DFT results

| compound | symmetry | system | functional | remark | result | observed |
|---|---|---|---|---|---|---|
| HfPtZn | P2_1/m | - | PBEsol | - | atomic volume 16.7 Å³/atom | - |
| YCuO3 | Pnma | Hf substituting for Y, 1 in 8 | r²SCAN+D3(BJ)-ATM | doubtful: it includes the strain energy of another functional's geometry | ΔE_sub -1.04 eV | - |
| Y8C3N | R-3m | Hf_{Y} (next to 2 C and 1 N), dopant: Hf, 3.12% | r²SCAN | - | mean density of states in a window of roughly ±0.4 eV centred on EF 0.698 states/eV per atom | - |
| SrMg4Ge3 | P4/mmm | Ca substituting for Sr, 1 in 4 | MACE-MPA-0 (machine-learned potential) | - | ΔE_sub 0.26 eV | - |
| Ca3In4Ge2 | P31m | - | HSE06 | - | mean density of states in a window of roughly ±0.4 eV centred on EF 0.313 states/eV per atom | - |
| CaAuAs | P63mc | neutral Ca vacancy, 24-atom cell, from the pure elements | PBEsol | - | formation energy E_f 3.52 eV | - |
| AuSnInSe3 | Cmcm | (110)-oriented surface, 11.5 Å thick | HSE06 | - | computed direct band gap 1.167 eV | - |
| Zr2Ta2WC5 | Cm | V_{C}⁰ (site 3 of 5), relative to the pure elements, supercell of 30 atoms | PBEsol | - | formation energy E_f 0.77 eV | - |
| LuPtP | P-6m2 | (11-20)-oriented surface, 10.1 Å thick | HSE06 | doubtful: it includes the strain energy of another functional's geometry | specific surface energy 1.52 J/m2 | - |
| Y6C3Br4Cl2 | P-1 | - | r²SCAN+D3(BJ) | doubtful | direction-averaged hole mass mh (harmonic mean) 1.113 mₑ | - |
| SnMoPtSe6 | Cm | - | rev-vdW-DF2 | doubtful: the cell and its end members may not have kept one structure | mixing enthalpy with respect to C2/m Sn2PtSe6 and C2/m Mo2PtSe6 109.5 meV atom⁻¹ | - |
| La12Y3Sc | P4/mmm | V_{La}⁰ (site 3 of 5), calculated in a cell of 32 atoms | r²SCAN | - | mean density of states in a window of roughly ±0.4 eV centred on EF 1.414 states/eV per atom | - |
| Y4Au3Zn | P4/mmm | (110)-oriented surface, 7.5 Å thick | r²SCAN | - | specific surface energy 1.12 J/m2 | - |
| CaNi6As4 | P-6m2 | Zn_{Ni} (11-fold site), 1 out of 18 | HSE06 | - | mean density of states in a window of roughly ±0.4 eV centred on EF 0.323 states/eV per atom | - |
| Hf3Zr2VN6 | P4mm | v_{Hf}⁰ (site 3 of 3), calculated in a cell of 48 atoms | PBEsol | not the ground state | mean density of states in a window of roughly ±0.4 eV centred on EF 0.383 states/eV per atom; electron spin polarization in an energy window around EF 17.71 %; largest local spin magnetic moment μ_spin 0.731 Bohr magnetons | - |
| Bi2OS2 | Cmc2_1 | Sb_{Bi} (3-fold site), 1 out of 12 | DD-RSH-CAM | - | computed largest energy gap near the Fermi level 1.998 eV; computed electronic gap between occupied and empty levels 1.998 eV | undoped Bi2OS2 (tetragonal layered, CeOBiS2 type, P4/nmm): band gap = 0.99 eV (powder, diffuse reflectance) |
| ordered CdAl1.5In0.5O4 | R-3m | - | r²SCAN | - | me* 0.29 mₑ | - |
| ordered BeSiP0.5Sb0.5As | P1 | - | PBEsol | doubtful: the gap is so narrow that the bands may be inverted | me* 0.19 mₑ | - |
| YZr2Ga | Cmcm | - | PET-OMAD-S (machine-learned potential) | - | formation energy -0.36 eV atom⁻¹ | - |
| Ag3ZnIn3 | P6_3/mmc | Ga_{Zn}, 1 out of 4 | r²SCAN | - | lattice parameter a 8.721 Å; unit-cell edge length c 4.379 Å; average distance from the impurity site to the 9 nearest atoms 2.801 Å; change in average atomic volume 1.131 % | - |
| FeIr4Rh3 | C2/m | (010)-oriented surface, 4.0 Å thick | r²SCAN | doubtful | mean density of states in a window of roughly ±0.2 eV centred on EF 0.865 states/eV per atom; electron spin polarization in an energy window around EF 6.10 %; largest local spin magnetic moment μ_spin 3.330 Bohr magnetons | - |
| Tl3TaS3Se | R3m | Hg_{Tl}, 1 out of 12 | DD-r²SCANH | - | computed largest energy gap near the Fermi level 1.234 eV; computed electronic gap between occupied and empty levels 1.203 eV; total spin magnetic moment of the cell 1 Bohr magnetons; largest local spin magnetic moment μ_spin 0.305 Bohr magnetons | - |
| wolframite-type MgMoO4 | P2/c | Re substituting for Mg, 1 in 4 | HSE06 | - | computed largest energy gap near the Fermi level 1.336 eV; computed electronic gap between occupied and empty levels 1.173 eV; total spin magnetic moment of the cell 1 Bohr magnetons; largest local spin magnetic moment μ_spin 1.365 Bohr magnetons | MgMoO4 (C2/m): optical gap = 4.97 eV (the energy at which the edge's Urbach tails converge, from 100 to 500 K, by optical absorption, on a single crystal) |
| BeAg2GeSe4 | I-4 | Bi substituting for Se, 1 in 16 | HSE06 | - | ΔE_sub 2.19 eV | - |
| NiRh2S4 | I4_1/amd | Br_{S}, 1 out of 16 | PBEsol+DMFT | - | largest long-lived d-shell local moment in the paramagnetic state 0.307 Bohr magnetons; largest instantaneous d-shell moment m_inst 1.206 Bohr magnetons | - |
| K2AsOF5 | I4mm | - | PBEsol | - | bulk modulus K 20 GPa | - |
| YAlCO | P6_3mc | (11-20)-oriented surface, 5.1 Å thick | r²SCAN | - | VBM depth below vacuum 3.48 eV | - |
| Sr2P2O7 | C2/m | (110)-oriented surface, 11.4 Å thick | PBEsol | - | specific surface energy 0.47 J/m2 | - |
| rock-salt InP | - | Mg_{In}, 1 out of 16 | HSE06 | - | mean density of states in a window of roughly ±0.4 eV centred on EF 0.430 states/eV per atom | - |
| Co2PdNi6 | C2/m | neutral Co-on-Pd antisite, 36-atom cell, from the pure elements | r²SCAN+rVV10 | doubtful: it includes the strain energy of another functional's geometry | formation energy E_f -0.17 eV | - |
| La6SnO12 | R-3 | - | r²SCAN | - | mean density of states in a window of roughly ±0.4 eV centred on EF 1.003 states/eV per atom | - |
| orthorhombic CaTiO3 | - | Y_{Ca}, 1 out of 8 | HSE06 | doubtful: it includes the strain energy of another functional's geometry | ΔE_sub -0.77 eV | - |